CHGNet 0.3.0 (machine-learned potential) predicts that L10 NiFe (P4/mmm) (remark: without LO-TO splitting) has a maximum zone-center phonon frequency (no LO-TO splitting) of 155 cm-1.

PBEsol predicts that AlN3ScY (#44) (-1.2% uniaxial strain parallel to [001]) (remark: doubtful) has an electron effective mass m* of 0.28 mₑ.

PET-OMAD-S (machine-learned potential) predicts that ordered Mg0.25Cd0.25Zn0.5O (#6) (+1.2% uniaxial strain parallel to [010]) has a cell volume per atom of 12.9 Å3/atom.

PBEsol predicts that Ni4PtZn5 (#12) (-1.5% uniaxial strain parallel to [100]) has a lattice constant a of 7.544 Å, a lattice parameter b of 3.838 Å, a c of 8.375 Å, a density of 10.45 g/cm^3, an average nearest-neighbor distance of 2.472 Å and a minimum first-shell distance around Ni of 2.446 Å.

r2SCAN+rVV10 predicts that a free-standing 2D crystal of germanium(II) selenide has an IP of 4.65 eV.

PBEsol predicts that CdO3Zn2 (#8) (under biaxial strain of +3.6% in the (001) plane) has a cell volume per atom of 13.7 Å3/atom.

WC gives HfSn (P213) a cell volume per atom of 22.2 Å3/atom. Measurements on it find a volume of 21.88 Å³/atom (diffraction).

Vashishta (force field) predicts that cubic indium monophosphide (#216) (biaxially strained by -4.5% in the (001) plane, cell otherwise fixed) has a strain-induced change in total energy of 58.67 meV per atom and a mean biaxial stress (tension positive) of -9.279 GPa.

PET-MAD-S 1.6+D3(BJ) (machine-learned potential) predicts that ordered W0.5Mo0.5O2 (#187) (+1% uniaxial strain parallel to [1-100]) has a cell volume per atom of 11.7 Å3/atom.

MACE-MPA-0 (machine-learned potential) predicts that CuAu-ordered InGaSb2 (P-4m2) (+3.6% shear strain between [100] and [001]) (remark: without LO-TO splitting) has a maximum zone-center phonon frequency (no LO-TO splitting) of 194 cm-1.

LDA gives NbSe2Te2W (#156) (remark: doubtful: it includes the strain energy of another functional's geometry) an enthalpy of formation of -0.46 eV per atom.

PBE gives Ba3HfO9Ti2 (#8) a direction-averaged hole mass mh (harmonic mean) of 1.175 mₑ.

HSE06@PBE gives ordered ZnSe0.5Te0.5 (#156) (under biaxial strain of +2% in the (0001) plane) a calculated lowest direct band-gap energy E_dir of 1.345 eV. Experiment gives unstrained ZnSe0.5Te0.5 (alloy, F-43m) a band gap of 2.3 eV.

PET-MAD-S 1.6+D3(BJ) (machine-learned potential) gives ordered Sc0.75In0.25N (#47) (+1.5% shear, axes [100] and [010]) a strain-induced change in total energy of 1.228 meV per atom and a stress in shear of 2.315 GPa.

PBE gives C2WZr (#25) (-3% uniaxial strain parallel to [001]) a density of states within about 0.2 eV of the Fermi energy of 0.738 states/eV per atom, an average electron speed at the Fermi level of 2.996 10⁵ m/s, a strain-induced change in total energy of 13.23 meV per atom and a tension-positive uniaxial stress of -11.76 GPa.

LDA predicts that ordered Hf0.5Zr0.5O2 (#115) (under biaxial strain of +0.8% in the (001) plane) (remark: doubtful) has a direction-averaged hole mass mh (harmonic mean) of 1.478 mₑ.

PET-MAD-S 1.6 (machine-learned potential) predicts that NiSi2 (Fm-3m) (at 4.5 GPa) has a min. optical phonon freq. at Γ (imag. as negative) of 340.5 cm-1.

MS2 predicts that BiNbO6Pb2 (#25) has a cell volume per atom of 16.8 Å3/atom.

WC gives CoRuAl2 (P4/mmm) (-3% uniaxial strain along [001]) a calculated electronic band gap of 0.00 eV.

optB86b-vdW predicts that Ge6Mn3Nb3Y (#183) (biaxially strained by +1.6% in the (0001) plane, cell otherwise fixed) has a net spin moment of 0.46 μB/atom.

PBE predicts that HgN2Zr2 (#99) has a density of 6.869 g/cm^3, an average nearest-neighbor distance of 2.214 Å, a lattice constant a of 4.272 Å, a c of 5.446 Å and a mean bond length between the Zr site and its 4 nearest neighbours of 2.192 Å.

vdW-DF2 predicts that CrMoO3S3 (#6) has an enthalpy of formation of -1.34 eV per atom.

PBE+D3(BJ) predicts that AsBiIP (#156) has a density of 6.971 g/cm^3, an average nearest-neighbor distance of 2.823 Å, a lattice constant a of 3.841 Å, a c of 24.71 Å and an average distance from the As site to its first coordination shell of 2.648 Å.

GFN1-xTB (tight binding) predicts that Ni7PdSi8 (#6) (under biaxial strain of +1% in the (010) plane) (remark: doubtful: it relaxed to a cell whose proportions differ from the given one's by over 8%) has a cell volume per atom of 14.3 Å3/atom.